optB86b-vdW gives Mo3S3Br (R-3) a volume per atom of 19.4 Å³/atom. As measured, it has a volume of 19.46 Å³/atom (diffraction). r2SCAN+rVV10 gives Y5GeTe4 (I4/m) a volume per atom of 28.3 Å³/atom. r2SCAN+rVV10 predicts that ScIn5O8 (R-3m) has a volume per atom of 13.7 Å³/atom. r2SCAN gives Ti4Be5Si3 (Amm2) a volume per atom of 11.7 Å³/atom. r2SCAN predicts that DyScHg2 (Fm-3m) has a volume per atom of 23.3 Å³/atom. r2SCAN+rVV10 gives monoclinic SiAs (C2/m) a volume per atom of 22.9 Å³/atom. r2SCAN predicts that MnPd2 (Pnma) has a volume per atom of 14.9 Å³/atom. r2SCAN+rVV10 predicts that Tl2In10Sn3Te19 (C2) has a volume per atom of 36.0 Å³/atom. r2SCAN+U predicts that Cs3NiO3 (C2/m) has a volume per atom of 23.1 Å³/atom. r2SCAN predicts that Pr2GaAl2Ge (Pmm2) has a volume per atom of 23.3 Å³/atom. r2SCAN gives ε-TaN (P-62m) a volume per atom of 11.4 Å³/atom. As measured, it has a volume of 11.34 Å³/atom (diffraction). r2SCAN+U predicts that MgMnTeO6 (P312) has a volume per atom of 10.8 Å³/atom. r2SCAN gives NiBe3 (Pmma) a volume per atom of 8.3 Å³/atom. r2SCAN gives tetragonal PtS a volume per atom of 18.8 Å³/atom. As measured, PtS (P42/mmc) has a volume of 18.36 Å³/atom (diffraction). r2SCAN predicts that Li2YScSe2S2 (R-3m) has a volume per atom of 20.5 Å³/atom. r2SCAN+rVV10 gives HoAuS2 (R-3m) a volume per atom of 25.8 Å³/atom. r2SCAN+rVV10 predicts that KLiC2 (Pnma) has a volume per atom of 16.2 Å³/atom. r2SCAN predicts that Zr3B4S (P6_3/mmc) has a volume per atom of 12.0 Å³/atom. HSE06 gives In2GeS (Pna21) a volume per atom of 27.9 Å³/atom. r2SCAN gives HfTa2Nb5 (R-3m) a volume per atom of 18.5 Å³/atom. r2SCAN predicts that Ba6Mg23Si (Fm-3m) has a volume per atom of 29.9 Å³/atom. r2SCAN predicts that Tc2Os3C (P-3m1) has a volume per atom of 12.6 Å³/atom. r2SCAN+rVV10 predicts that YAl2(BO3)2(OH)3 (P3) has a volume per atom of 8.4 Å³/atom. r2SCAN predicts that SiO2 (Immm) has a volume per atom of 22.0 Å³/atom. In the lab, SiO2 (P3221) shows a volume of 12.57 Å³/atom (diffraction).